DFT results

PET-OMAD-S (machine-learned potential) gives hexagonal V2GaGe in P63/mmc, No. 194 a stiffness matrix element C44 of 131.1 GPa and a Poisson's ratio (Voigt–Reuss–Hill average) of 0.276.
DFT (PBEsol) gives orthorhombic VPSiO in Pmc21, No. 26 (remark: not the ground state) a near-Fermi-level density of states (DOS, window half-width ≈ 0.2 eV) of 0.693 states/eV per atom, a spin polarisation of the electronic states near the Fermi level of 27.03 % and a maximum spin magnetic moment on a single atom of 0.475 Bohr magnetons.
HSE06+D3(BJ) gives triclinic C4H5N3O2 in P1, No. 1 (remark: without LO-TO splitting) a highest optical phonon frequency at Γ of 3265 cm⁻¹.
hybrid DFT (HSE06) gives Ti6CuRhPt4 in Fmmm a theoretical band gap Eg of 0.00 eV.
r²SCAN+D3(BJ) gives TiSe3 in Cmcm (+2.4% biaxial strain in the (010) plane, other dimensions held) an average nearest-neighbor distance ⟨dNN⟩ of 2.460 angstrom, a smallest first-neighbour distance of selenium of 2.317 angstrom and a longest Se–neighbour distance in the first coordination sphere of 3.120 angstrom.
PET-OMat-S (machine-learned potential) predicts that hexagonal BaZn2Si in P63/mmc, No. 194 has an elastic-constant Debye temperature TD of 172.1 K.
DFT (PBEsol) predicts that tetragonal Pt5Co2Sn in I4/mmm, No. 139 has a stiffness matrix element C13 of 192.1 GPa, a stiffness matrix element C33 of 288.7 GPa, a stiffness matrix element C44 of 71.88 GPa, a maximum spin magnetic moment on a single atom of 1.878 Bohr magnetons, a Poisson's ratio (Voigt–Reuss–Hill average) of 0.356 and a longitudinal wave speed cL in a polycrystal of 4.402 km/s.
PET-MAD-S 1.6 (machine-learned potential) gives orthorhombic SrLa3Te4 in Cmmm, No. 65 (remark: without LO-TO splitting) a highest optical phonon frequency at Γ of 139 cm⁻¹.
DFT (PBEsol) predicts that tetragonal RbCuMnTe2 in I-4m2, No. 119 (under uniaxial strain of +1.2% in the [001] direction) has a net spin moment of 1.00 μB per atom.
hybrid DFT (HSE06) predicts that tetragonal Ti3Au2In in P4/mmm, No. 123 (at 8 gigapascals) has a theoretical band gap Eg of 0.00 eV.
DFT (PBEsol) predicts that La5Ag4Sn in P4/mmm (+2.25% shear strain between [110] and [001]) has a near-Fermi-level density of states (DOS, window half-width ≈ 0.2 eV) of 1.045 states/eV per atom, a strain energy Es of 0.972 meV atom⁻¹ and a shearing stress of 0.526 GPa.
DFT (r2SCAN) gives Nb3Au2 in I4/mmm (+3% uniaxial strain along [001]) a unit cell dimension a of 3.367 angstrom, a c lattice constant of 15.74 angstrom, a theoretical density of 12.52 g/cm^3, an average nearest-neighbor distance ⟨dNN⟩ of 2.845 angstrom, a smallest first-neighbour distance of gold of 2.846 angstrom and a longest Au–neighbour distance in the first coordination sphere of 3.367 angstrom. Experimentally, unstrained Nb3Au2 (I4/mmm) has a = 3.38, c = 15.18 Å (diffraction).
DFT (LDA) predicts that rhombohedral WPtNi2Al4 in R3m, No. 160 (under uniaxial strain of +2.25% in the [11-20] direction) has a near-Fermi-level density of states (DOS, window half-width ≈ 0.2 eV) of 0.564 states/eV per atom.
DFT (r2SCAN) predicts that orthorhombic Ti2Cu3 in Cmcm, No. 63 ([001]–[100] shear strain: +4.5%) has an average nearest-neighbor distance ⟨dNN⟩ of 2.552 angstrom, a smallest first-neighbour distance of copper of 2.495 angstrom and a longest Cu–neighbour distance in the first coordination sphere of 2.835 angstrom.
r²SCAN+D3(BJ) predicts that orthorhombic GeSiC in Ima2, No. 46 has a near-Fermi-level density of states (DOS, window half-width ≈ 0.2 eV) of 0.347 states/eV per atom.
hybrid DFT (HSE06) predicts that rhombohedral Mg4RhHg2Ag in R-3m, No. 166 has a theoretical band gap Eg of 0.00 eV.
hybrid DFT (HSE06) predicts that trigonal AuCo2InSn4 in P-3m1, No. 164 has a formation energy of 0.09 eV per atom.
DFT (PBEsol) predicts that trigonal NaZnCoH6 in P312, No. 149 has an ε(0) of 14.5.
PET-MAD-S 1.6+D3(BJ) (machine-learned potential) predicts that monoclinic Li3VO4 in P2/c, No. 13 (under uniaxial strain of -3% in the [010] direction) has a strain energy Es of 4.218 meV atom⁻¹ and a longitudinal stress in uniaxial tension (+) or compression (−) of -5.792 GPa.
hybrid DFT (HSE06) predicts that HgZn4S3Se2 in I-4m2 has a theoretical band gap Eg of 1.91 eV.
HISS gives TiRu3 in Pm-3m a B0 of 298 GPa.
DFT (PBEsol) gives trigonal PdPtAu7 in P-31m, No. 162 a theoretical band gap Eg of 0.00 eV.
PET-OMat-S (machine-learned potential) gives ZrRuCoGa in F-43m an arithmetic mean of the Voigt and Reuss shear moduli of 79.54 GPa, an E_Hill of 207.8 GPa, a stiffness matrix element C11 of 278.8 GPa, a stiffness matrix element C12 of 129.0 GPa, a stiffness matrix element C44 of 82.80 GPa and a Poisson's ratio (Voigt–Reuss–Hill average) of 0.306.
r²SCAN+D3(BJ) gives trigonal Nb2ZrSeTe5 in P3m1, No. 156 (biaxially strained by +2.4% in the (0001) plane) an out-of-plane strain ε⊥ for the (0001) orientation of -1.595 %.